Simulation summary

At the DFT-HSE06 level, Ba2Sr2AsBiO (Imm2) shows a highest zone-center phonon frequency of the computed cell of 312.1 1/cm and a ΔH_mix relative to Sr4AsBiO (I4mm) and Ba4AsBiO (I4mm) of 10.97 meV per atom.
According to SevenNet-0 (machine-learned potential), WTa5CN5 (P3m1) has a Hill-averaged shear modulus GH of 124.5 GPa, an isotropic Young's modulus in the Voigt–Reuss–Hill (VRH) scheme of 328.0 GPa, an elastic stiffness constant C11 of 449.7 GPa, an elastic stiffness constant C12 of 195.5 GPa, an elastic stiffness constant C13 of 190.3 GPa and an elastic stiffness constant C33 of 692.0 GPa.
According to DFT (LDA), CdMgS2 (R3m) (+0.75% biaxial strain in the (0001) plane) has a theoretical minimum direct band gap of 1.803 eV.
At the PBEsol+D3(BJ) level, In5AgLa (P4/mmm) shows a cell volume per atom of 23.8 Å3/atom.
At the PBEsol+D3(BJ) level, wurtzite GaP (P63mc) (+3.6% biaxial strain in the (10-10) plane) shows an elastic strain energy of 28.51 meV per atom and a ⟨σ∥⟩ (tension positive) of 6.057 GPa.
According to r²SCAN+rVV10, SnPb3S4 (Amm2) (+0.8% biaxial strain in the (001) plane) has a maximum first-shell Pb–neighbour separation r_max of 3.009 Å and a lattice strain perpendicular to the (001) planes of -0.400 %.
According to DFT-PBEsol, Ag3CuTi2 (P-6m2) has a longitudinal wave speed cL in a polycrystal of 4.800 km s⁻¹, a S-wave velocity of the polycrystalline material of 2.329 km s⁻¹ and an elastic-constant Debye temperature TD of 312.1 K.
At the SOGGA level, In2ZnSiN4 (I-42m) (on the lattice of ZnIn2GeN4) (remark: without LO-TO splitting) shows a highest-frequency Γ mode without LO–TO splitting of 725 1/cm.
At the M06-SX level, ZnLuNO (P4/mmm) shows a theoretical energy gap of 1.52 eV.
At the optPBE-vdW level, In4ZnMgO8 (F-43m) (-0.75% uniaxial strain along [111]) shows a theoretical energy gap of 1.73 eV.
According to r²SCAN-L, Au4Pd2La (I4/mmm) (on the lattice of SrPd2Au4) has a D(E) averaged from about 0.2 eV below to about 0.2 eV above EF of 0.385 states/eV per atom.
According to optPBE-vdW, CuPdCa (Imma) (remark: doubtful: it includes the strain energy of another functional's geometry) has an E_form of -0.53 eV per atom.
According to DFT-PBEsol, WC-type niobium nitride has a cell volume per atom of 10.7 Å3/atom. As measured, it has a volume of 10.44 Å³/atom (diffraction).
According to DFT-r2SCAN, Ga3AgSr2 (P-6m2) has a phonon-induced electrical resistivity parallel to the basal plane at 300 K of 46.28 uOhm cm, a phonon-limited electrical resistivity ρc at 300 K of 65.00 uOhm cm, a λe-ph of 0.796 and an electronic mean free path at T = 300 K of 2.776 nm.
According to DFT (LDA), rhombohedral tungsten disulfide (+3% biaxial strain in the (0001) plane) has a theoretical minimum direct band gap of 1.569 eV. As measured, unstrained WS2 (3R, R3m) has a smallest direct gap of 2.06 eV (77 K, A exciton transition energy, exciton binding not added).
According to PET-MAD-S 1.6 (machine-learned potential), PtMgLiAs (F-43m) (on the lattice of LiMgPtSb) has a frequency of the lowest Γ-point optical mode (negative values denote imaginary frequencies) of -51.56 1/cm.